Simulation summary

1. TiGa2 intermetallic (space group No. 65): DFT-r2SCAN calculated band gap 0.0 eV
2. FeO (iron monoxide) (space group No. 15): PBE0 largest atomic moment 3.44 μB, magnetisation 0.00 T, lead of parallel spins over the best other order -56 meV per magnetic atom [experiment: FeO (Fm-3m): ordered moment 4.03 μB (for Fe, for the composition Fe₀.₉₉O, at 8 K, by neutron diffraction, on a powder)]
3. SrNi2P2 (strontium nickel phosphide) (space group No. 139): phonons alone in r2SCAN, at 300 K mean free path of electrons at 300 K in r2SCAN 3.9 nm
4. ThGeTe4 (space group Cmc21): HSE06+D3 calculated band gap 1.1 eV
5. K2Pd2In intermetallic (space group No. 129): DFT-r2SCAN volume 40 Å³ per atom
6. Ba(BH4)2 (space group No. 148): DFT-r2SCAN volume 10 Å³ per atom
7. YRh2B2C (space group No. 139): DFT-r2SCAN density 7.42 g/cm³, energy above competing phases -4 meV/atom, cohesive energy 6.51 eV/atom, states at Fermi level 0.33 per eV per atom
8. Li4Sr3Ge2Sb2 (space group No. 71): DFT-PBE net moment 0.0 μB per atom
9. paralaurionite (lead chloride hydroxide): DFT-HSE06 calculated band gap 3.8 eV
10. ScIrSb (scandium iridium antimonide) (space group No. 62): DFT-r2SCAN volume 19 Å³ per atom
11. LiTmO2 (lithium thulium oxide) (space group No. 62): DFT-r2SCAN (remark: 4f moments left out) net moment 0.0 μB per atom
12. Li2Ra2MoO6 (lithium radium molybdenum oxide) (space group No. 166): DFT-r2SCAN volume 14 Å³ per atom
13. CrB-type HfAl: r2SCAN+rVV10 highest plasma frequency of any direction 6.51 eV, difference between the highest and the lowest plasma frequency 3.02 eV
14. Hf3N2S (space group R3m): DFT-r2SCAN net moment 0.0 μB per atom
15. PdZrCl6 (space group C2/c): r2SCAN+rVV10 volume 27 Å³ per atom
16. HoTiO3 (space group Pnma): DFT-r2SCAN (remark: 4f levels left out) calculated least direct gap 0.33 eV